Crystal & Space group & System & Method & Remark & Result & expt. \\
\hline
zinc blende ZnTe & - & - & HISS & - & calculated minimum direct band gap 2.655 eV; hole effective mass m_h* harmonically averaged over directions 0.242 m_e & band gap = 2.39 eV (2 K), hole mass = 0.6 m_e (zinc blende, single value) \\
cadmium hafnium titanium oxide Cd2HfTiO6 & R3, rhombohedral & ε_[0001] = +3%, uniaxial & DSH & - & calculated minimum direct band gap 5.309 eV & - \\
Pb2SnHg2S5 & R3m & - & N12 & doubtful: the gap is so narrow that the bands may be crossed or inverted & calculated minimum direct band gap 0.606 eV & - \\
MgGeO2 & I4mm, tetragonal & - & vdW-DF3-opt2 & - & calculated minimum direct band gap 2.124 eV & - \\
C24H22N2O4 & P-1, triclinic & - & HSE06+D3(BJ) & - & calculated minimum direct band gap 2.759 eV; hole effective mass m_h* harmonically averaged over directions 2.815 m_e & - \\
NaLiRaSnSe4 & I-4 & -2.4% biaxial strain in the (001) plane & DD-r²SCANH & - & calculated minimum direct band gap 3.553 eV; median energy of optical transitions 7.090 eV & - \\
C2H3AgClN & P21/m & at 4.5 GPa & HSE06+D3 & - & calculated minimum direct band gap 4.248 eV & - \\
scheelite-type potassium tetraoxotechnetate(VII) & - & - & HSE & - & calculated minimum direct band gap 4.791 eV & - \\